Computed values

DFT-HSE06 gives HfPtSi (P63mc) a volume of 16.8 Å³/atom. Experimentally, HfPtSi (Pnma) has a volume of 15.91 Å³/atom (diffraction).
PBEsol+D3 gives ZnAlAsSe (R3m) a volume of 22.1 Å³/atom.